DFT results

When Bi2O2Se (space group I4/mmm) is calculated with LDA (remark: of the electrons alone, at long wavelengths), the refractive index is 3.59 and the birefringence is 0.523.

When MgGa2S4 (space group #15) is calculated with revPBE (remark: of the electrons alone, at long wavelengths), the refractive index is 2.32 and the birefringence is 0.125.

We ran revPBE on LiNb3O8 (space group #14) (remark: of the electrons alone, at long wavelengths) and found that its refractive index is 2.31 and its birefringence is 0.136.

Experimentally, MgTa2O6 (P42/mnm) has a refractive index of 2.07 (in the basal plane, direct focusing in a polarizing microscope). We ran BLYP on MgTa2O6 (space group P42/mnm) (remark: of the electrons alone, at long wavelengths) and found that its refractive index is 2.25 and its birefringence is 0.107.

When BN (F-43m) is measured, the refractive index is 2.12 (cubic). When BN (hexagonal layered (hBN), P63/mmc) is measured, the size of the birefringence is 0.9 (single crystal, at 250 nm, optically negative, imaging spectroscopic ellipsometry). We ran r2SCAN0 on c-BN (remark: of the electrons alone, at long wavelengths) and found that its refractive index is 2.07 and its birefringence is 0.000.

We ran LDA on Li2MoO4 (space group #148) (remark: of the electrons alone, at long wavelengths) and found that its refractive index is 1.74 and its birefringence is 0.00146.

Experimentally, BiB3O6 (C2) has a refractive index of 1.7854 (single crystal, middle principal value). When BIBO (BiB3O6) (structure from r2SCAN relaxation) is calculated with r2SCAN with spin-orbit coupling, by independent particles and with the shift to HSE06's gap, at 589 nm, the refractive index is 1.86 and the birefringence is 0.142.

Experiment gives GaS (P63/mmc) a refractive index of 2.715 (at 633 nm). We ran LDA on beta-GaS (remark: of the electrons alone, at long wavelengths) and found that its refractive index is 2.60 and its birefringence is 0.286.

In the lab, KVO3 (Pbcm) shows a refractive index of 1.842 (at 589 nm, middle principal value) and a size of the birefringence of 0.142. We ran B3LYP on KVO3 (space group Pbcm) (remark: of the electrons alone, at long wavelengths) and found that its refractive index is 1.70 and its birefringence is 0.0992.

Experimentally, Na3AlF6 (P21/c) has a refractive index of 1.35 (at 5000 nm) and a size of the birefringence of 0.001 (cryolite, single crystal, at 589 nm). When Na3AlF6 (space group P21/c) is calculated with r2SCAN0 (remark: of the electrons alone, at long wavelengths), the refractive index is 1.33 and the birefringence is 0.00152.

In the lab, YAlO3 (Pnma) shows a refractive index of 1.938 (at 589 nm) and a size of the birefringence of 0.017 (single crystal, at 589 nm). When YAlO3 (space group Pnma) is calculated with PBE+D3 (remark: of the electrons alone, at long wavelengths), the refractive index is 2.03 and the birefringence is 0.0359.

When NaBa4Sb3O12 (space group Im-3m) is calculated with r²SCAN (remark: of the electrons alone, at long wavelengths), the refractive index is 1.99.

Measurements on LaPO4 (P21/c) find a refractive index of 1.84 (monazite, at 589 nm, greatest principal value). When monoclinic LaPO4 is calculated with BLYP (remark: of the electrons alone, at long wavelengths), the refractive index is 1.86 and the birefringence is 0.0712.

When ilmenite-type NiTiO3 is calculated with PBE (remark: of the electrons alone, at long wavelengths), the refractive index is 2.88 and the birefringence is 0.137.

Experiment gives CdP2 (P43212) a refractive index of 3.422 (single crystal, at 632.8 nm, in the basal plane, 293 K). When β-CdP2 is calculated with PBE (remark: of the electrons alone, at long wavelengths), the refractive index is 3.15 and the birefringence is 0.0985.

In experiments on ZnO (P63mc), the refractive index is 1.99 (powder, at 589 nm, average index) and the size of the birefringence is 0.016 (zincite, at 589 nm, uniaxial positive). When ZnO is calculated with revPBE (remark: of the electrons alone, at long wavelengths), the refractive index is 2.27 and the birefringence is 0.0155.

We ran HSE06 on GdAlO3 perovskite (space group Pnma) (on the r2SCAN+D4 structure) (remark: on the structure from r²SCAN+D4, of the electrons alone, at long wavelengths) and found that its refractive index is 1.98 and its birefringence is 0.0282.

In experiments on BaMgF4 (Cmc21), the refractive index is 1.4678 (at 532 nm, along c). We ran r²SCAN on BaMgF4 (space group #36) (remark: of the electrons alone, at long wavelengths) and found that its refractive index is 1.49 and its birefringence is 0.0277.

Experimentally, RbCoF3 (Pm-3m) has a refractive index of 1.511 (at 589 nm). When RbCoF3 (space group Pm-3m) is calculated with revPBE (remark: of the electrons alone, at long wavelengths), the refractive index is 1.71 and the birefringence is 0.000.

When Mg4Nb2O9 (space group P-3c1) is calculated with HSE06 (remark: of the electrons alone, at long wavelengths), the refractive index is 1.91 and the birefringence is 0.0205.

We ran r²SCAN on Cs2W3O9(TeO3) (space group #173) (remark: of the electrons alone, at long wavelengths) and found that its refractive index is 2.02 and its birefringence is 0.160.

When Bi2Mo2O9 (space group P21/c) is calculated with PBE+U (remark: of the electrons alone, at long wavelengths), the refractive index is 2.27 and the birefringence is 0.0403.

As measured, BaF2 (Fm-3m) has a refractive index of 1.474 (CaF2 structure, at 589 nm). When cubic BaF2 (space group Fm-3m) is calculated with B3LYP (remark: of the electrons alone, at long wavelengths), the refractive index is 1.47 and the birefringence is 0.000.

As measured, KCl (Fm-3m) has a refractive index of 1.49 (at 1064 nm). We ran r²SCAN on rock-salt KCl (space group Fm-3m) (remark: of the electrons alone, at long wavelengths) and found that its refractive index is 1.50 and its birefringence is 0.000.